| formula | symmetry | experiment | functional | formation energy per atom [eV per atom] |
|---|---|---|---|---|
| Mg4Nb2O9 | P-3c1 | formation enthalpy -4424 kJ/mol (powder, DSC heat of reaction of MgO with Nb2O5) | r2SCAN+rVV10 | -3.1 |